With SevenNet-l3i5 (machine-learned potential), we obtain for cubic C1 Mo3 N3 Ti1 (space group Pm-3m, no. 221) a formation energy of -0.47 eV atom⁻¹.

Calculations on zinc-blende strontium monoxide (space group F-43m, no. 216) with DFT-r2SCAN yield a volume of 21.8 A^3/atom. When SrO (Fm-3m) is measured, the volume is 17.01 Å³/atom (diffraction).

With DFT-r2SCAN, we obtain for monoclinic Bi3 Ga3 Se5 Te1 (space group Cm, no. 8) a formation energy of -0.31 eV atom⁻¹.

With MACE-MPA-0 (machine-learned potential), we obtain for tetragonal Ca1 Cu2 S4 Si1 (space group I-42m, no. 121) a lowest q = 0 optical phonon frequency ν_opt (minus sign if imaginary) of 67.52 cm⁻¹.

Calculations on rhombohedral As2 Ga2 In5 P5 (space group R3m, no. 160) (at 3 GPa) with r2SCAN+D3(BJ)-ATM yield a theoretical E_gap of 0.71 eV.

With DFT (LDA), we obtain for Au3Cu (space group I4/mmm) (+1.2% biaxial strain in the (100) plane) a density of states within about 0.2 eV of the Fermi energy of 0.276 states/eV per atom and a mean Fermi velocity ⟨vF⟩ of 11.13 10⁵ m/s.

Calculations on HfSeTe (space group P3m1) (+2.4% uniaxial strain along [11-20]) with r2SCAN+rVV10 yield a density of states within about 0.2 eV of the Fermi energy of 0.171 states/eV per atom.

Calculations on rhombohedral Ca1 O6 Sn1 Y2 (space group R3, no. 146) (+3% biaxial strain in the (10-10) plane) with DFT-HSE06 yield a theoretical smallest direct gap of 5.199 eV, an energy relative to the unstrained structure of 16.44 meV/atom and a mean in-plane stress σ∥ (positive = tensile) of 6.215 GPa.

Calculations on LaCuAl6 (space group P4/mmm) with DFT-r2SCAN yield a resistivity ρ at 300 K of 23.3 μΩ-cm.

With DFT-PBEsol, we obtain for CdZn3Te2Se2 (space group Amm2) (remark: doubtful) a relative permittivity εr (electronic contribution, averaged over directions) of 8.628 and a long-wavelength index of refraction (isotropic average) of 2.937.

With r2SCAN+rVV10, we obtain for rhombohedral GST-124 (space group R3m, no. 160) (+1% biaxial strain in the (0001) plane) an energy relative to the unstrained structure of 1.585 meV/atom and a mean in-plane stress σ∥ (positive = tensile) of 0.796 GPa.

Calculations on tetragonal In1 Si3 W2 (space group P4mm, no. 99) with PET-OMat-S (machine-learned potential) yield a Hill shear modulus of 109.0 GPa, a Hill Young's modulus EH of 265.2 GPa, an elastic stiffness constant C11 of 286.1 GPa, an elastic stiffness constant C12 of 142.3 GPa, an elastic stiffness constant C13 of 82.91 GPa and an elastic stiffness constant C33 of 236.9 GPa.

With rev-vdW-DF2, we obtain for Hf2Nb2CN3 (space group Pmmm) a theoretical E_gap of 0.00 eV.

With r2SCAN+rVV10, we obtain for tetragonal Pd1 Ta1 (space group P4/nmm, no. 129) a density of states within about 0.2 eV of the Fermi energy of 0.493 states/eV per atom and a mean Fermi velocity ⟨vF⟩ of 4.838 10⁵ m/s.

With DFT-r2SCAN, we obtain for triclinic Cu1 Nb1 Ni1 Ru1 (space group P-1, no. 2) a volume of 13.2 A^3/atom.

With rVV10, we obtain for SrAg4Sb2 (space group R-3m) a density of states within about 0.2 eV of the Fermi energy of 0.155 states/eV per atom.